crystal & space group & system & theory & remark & result & expt. \\
\hline
Tutton's salt Cs$_2$Mn(SO$_4$)$_2$·6H$_2$O & - & - & r2SCAN+U & without LO-TO splitting & ω$_{max}$(Γ) 3487 cm-1 & - \\
Bi2Ga2Al2O9 & Pbam & - & DFT-r2SCAN & - & avg. on-site spring constant k of Bi 245 N/m; avg. on-site spring constant k of Ga 293 N/m; avg. on-site spring constant k of Al 411 N/m; avg. on-site spring constant k of O 237 N/m & - \\
BaTiO3 & Amm2 & - & DFT-r2SCAN & - & mean atomic volume 13 A^3/atom & volume = 12.87 Å³/atom (diffraction) \\
Pd$_2$Zn intermetallic & Pnma, orthorhombic & - & DFT-r2SCAN & - & ω$_p$ (E ∥ a) 5.0 eV; plasma frequency along the b axis 3.9 eV; plasma frequency ω$_p$ along c 5.0 eV & - \\
indium tantalum oxide InTaO$_4$ & C2/m, monoclinic & T/K = 300 & DFT-r2SCAN & - & 50% quantile of the κ$_L$-weighted phonon frequency distribution for a 100 nm grain size 79 cm-1; 90% quantile of the κ$_L$-weighted phonon frequency distribution for a 100 nm grain size 305 cm-1 & - \\
lanthanum yttrium indium oxide La$_2$YInO$_6$ & P2$_1$/c, monoclinic & - & DFT-HSE06 & - & optical permittivity ε$_{opt}$ 4.09; refraction index 2.02; birefringence Δn 0.048; reflectivity below the band gap 0.115; electronic polarizability 17.8 Å³ per formula unit & - \\
Pr$_2$NCl$_3$ & Ibam, orthorhombic & holes & r2SCAN + SOC & - & maximum S²σ/τ at room temperature 17 ×10¹⁰ W/(m K² s); maximum S²σ/τ at 600 K 22 ×10¹⁰ W/(m K² s); maximum S²σ/τ at 900 K 22 ×10¹⁰ W/(m K² s) & - \\
silver titanium oxide Ag$_2$TiO$_3$ & C2/c, monoclinic & - & DFT-r2SCAN & - & mean atomic volume 13 A^3/atom & volume = 13.18 Å³/atom (diffraction) \\
calcium tantalum tungsten nitride Ca$_2$TaWN$_5$ & Cmc2$_1$, orthorhombic & T/K = 300 & DFT-r2SCAN & - & median group velocity of heat-carrying phonons along the direction of highest thermal conductivity 2.2 km s⁻¹; median lifetime of the phonons responsible for heat conduction along the easiest heat-flow direction 3.6 ps & - \\
hexagonal close-packed Re & - & - & DFT-r2SCAN & without LO-TO splitting & ω$_{max}$(Γ) 114 cm-1 & - \\
iron gallium sulfide FeGa$_2$S$_4$ & I$\bar{4}$2m, tetragonal & - & r2SCAN and HSE06 & - & highest polar longitudinal optical phonon frequency 399 cm-1 & - \\
Ba$_4$OI$_6$ & P6$_3$mc, hexagonal & T/K = 300 & r2SCAN+rVV10 & - & single-grain lattice thermal conductivity κ$_l$ (a axis, 100 nm grain) 0.47 W/m-K; grain-interior phonon thermal conductivity parallel to b at 100 nm grain size 0.47 W/m-K; phonon thermal conductivity in the c direction inside one 100 nm grain 0.46 W/m-K & - \\
Y$_2$SiP$_4$O$_{15}$ & P2$_1$2$_1$2, orthorhombic & holes & r2SCAN + SOC & - & S (600 K, doping 1e+18 cm⁻³) 746 uV/K; S (600 K, doping 1e+19 cm⁻³) 547 uV/K; S (600 K, doping 1e+20 cm⁻³) 349 uV/K; S (600 K, doping 1e+21 cm⁻³) 159 uV/K & - \\
strontium calcium fluoride Sr$_3$CaF$_8$ & I4/mmm, tetragonal & - & DFT-r2SCAN & - & highest polar longitudinal optical phonon frequency 409 cm-1 & - \\
CaGeF$_6$ & Fm$\bar{3}$m, cubic & holes & r2SCAN + SOC & The holes are so heavy that they may hop rather than move in bands, which the calculation assumes & maximum S²σ/τ at room temperature 27 ×10¹⁰ W/(m K² s); maximum S²σ/τ at 600 K 29 ×10¹⁰ W/(m K² s); maximum S²σ/τ at 900 K 28 ×10¹⁰ W/(m K² s) & - \\
aluminum selenide AlSe & C2/m, monoclinic & T/K = 300 & r2SCAN+rVV10 & - & 50% quantile of the κ$_L$-weighted phonon frequency distribution for a 100 nm grain size 69 cm-1; 90% quantile of the κ$_L$-weighted phonon frequency distribution for a 100 nm grain size 123 cm-1 & - \\